Calculated properties

When Co2AlSi2 (#164) is calculated with DFT (PBEsol), the E_f is -0.62 eV atom⁻¹.
We ran rVV10 on BiSAt (#11) and found that its conduction-band effective mass is 0.19 m_0.
We ran DFT (PBEsol) on ordered In0.5Al0.5P (#115) (external pressure of 1.5 GPa) and found that its theoretical smallest direct gap is 1.310 eV. When In0.5Al0.5P (alloy, F-43m) is measured, the smallest direct gap is 2.69 eV (film, 5 K).
We ran rev-vdW-DF2 on ordered TiSSe0.5Te0.5 (#156) and found that its DOS within ~0.2 eV of E_F is 0.411 states/eV per atom.
When ordered Ba0.5Sr0.25Ca0.25O (#10) (applied [100]–[010] shear of +3.6%) is calculated with DFT (PBEsol) (remark: without LO-TO splitting), the ω_max(Γ) is 431 cm-1.
We ran HSE06 hybrid DFT on CsPSSe2 (Immm) (-0.8% uniaxial strain along [100]) and found that its maximum distance from S to its first-shell neighbors is 2.141 Å and its average lateral strain is 0.093 %.
When SrTiF5 (#15) (external pressure of 3 GPa) is calculated with r2SCAN+D3(BJ), the maximum atom-resolved spin moment is 0.747 Bohr magnetons.
When ScGa4AlSb6 (P3m1) is calculated with OFR2, the direction-averaged hole mass m_h (harmonic mean) is 0.170 m_0.
We ran r2SCAN meta-GGA on Zr6CN5 (P-3m1) (on the lattice of Ti6CN5) and found that its DOS within ~0.4 eV of E_F is 0.236 states/eV per atom.
We ran r2SCAN meta-GGA on Sr4GeTeI2 (P2/m) (remark: without LO-TO splitting) and found that its ω_max(Γ) is 165 cm-1.
When CuInSn (#46) is calculated with r2SCAN+rVV10, the DOS within ~0.2 eV of E_F is 0.355 states/eV per atom.
When Sr3HgF8 (#221) is calculated with DFT-LDA, the compression modulus is 93 GPa.